As1 O3 Pr1 (P21/m, #11) / r²SCAN / compression modulus 113 GPa
Al1 Ga2 Te3 (C2/m, #12) / an optimally tuned hybrid with spin-orbit coupling / calculated VBM–CBM gap 2.06 eV
Na2 O7 V2 Zn1 (P-421m, #113) / r²SCAN / net spin moment 0.00 Bohr magnetons per atom
orthorhombic ZnGeN2 (Pna21, #33) / a fit to the RPA's screening (on r²SCAN's bands) / screening parameter 1.42 Å⁻¹
Ge2 Li1 Te3 (Pnma, #62), (101) surface / r²SCAN+rVV10 / γ_surf 0.35 J/m2
A15 Cr3Ir / r²SCAN / calculated VBM–CBM gap 0.00 eV; vs experiment: band gap = 0 eV (a metal, no gap)
Al15 Cu16 S16 Sb1 Se16 (C2, #5) / r²SCANh / volume per atom 20.2 Å³/atom
monoclinic AlNbO4 (C2/m), neutral O vacancy, O-rich / r²SCAN+rVV10 / defect formation energy 6.11 eV
Bi2 Pb3 Se6 (R-3m, #166) / optB86b-vdW / density 7.86 g/cm3 / E_hull (compound itself excluded from the hull) 3 meV per atom
Cs1 I3 (Pnma, #62) / r²SCAN+rVV10 / E_f -0.95 eV per atom; vs experiment: formation enthalpy = -361.9 kJ/mol (298.15 K, National Bureau of Standards evaluation of measurements)
Ga2 Se2 Te1 (Cc, #9) / r²SCAN+rVV10 / density 5.33 g/cm3 / E_hull (compound itself excluded from the hull) 30 meV per atom / energy of cohesion 3.36 eV per atom
N2 Tl1 Y3 (P63/mmc, #194), (10-10) surface / r²SCAN (remark: on (10−10), next to Y) / r2SCAN dissociative adsorption energy of H2 (adjacent fragments) -0.78 eV
Ca35 N12 Pd1 Te18 (P1, #1), (01-1) surface / r²SCAN (remark: may be polar) / γ_surf 0.75 J/m2
Ruddlesden-Popper Ca4Ti3O10, (010) surface / r²SCAN / γ_surf 1.06 J/m2
Ca1 O4 Y2 (Fd-3m, #227) / HSEsol / volume per atom 15.4 Å³/atom
Ca1 Zn5 (P6/mmm, #191) / r²SCAN / compression modulus 73 GPa
B2 Mo3 (P4/mbm, #127), isolated Hf solute atom / r²SCAN / solution energy of Hf -0.85 eV / solution energy of Hf at the solubility limit 0.31 eV / relaxation volume of the Hf solute 3.9 Å3
ordered Hf0.25Zr0.75O2 (I-42m, #121), (102) surface / r²SCAN / γ_surf 1.81 J/m2
C1 Ga1 V3 (Cmcm, #63) / r²SCAN / volume per atom 12.0 Å³/atom
SrCaAl4O8 (P21) / G₀W₀@r²SCAN (with r²SCAN's spin-orbit coupling added) / minimum vertical band gap from one-shot GW with spin-orbit coupling 7.42 eV / calculated offset of the smallest direct gap above the band gap in G0W0 with SOC 0.10 eV
Ru, (10-12) surface / r²SCAN / E_vac − EF 4.59 eV; vs experiment: Ru (hexagonal close packed, P63/mmc): work function = 4.71 eV
Al4 Pt1 Si2 Tb2 (I4/mmm, #139), (101) surface / r²SCAN / E_vac − EF 3.93 eV
Ni1 Rh1 Sb6 (C2/m, #12) / r²SCAN+rVV10 / volume per atom 24.5 Å³/atom
wurtzite InSb, Cd replacing In (CdIn) / derived from HSE06, and from a hydrogen-like model (on r²SCAN+rVV10's band mass), and from the study of a defect (r²SCAN+rVV10, against HSE06's band edges) / formation energy of the ionized Cd dopant with the Fermi level at the valence band maximum 0.44 eV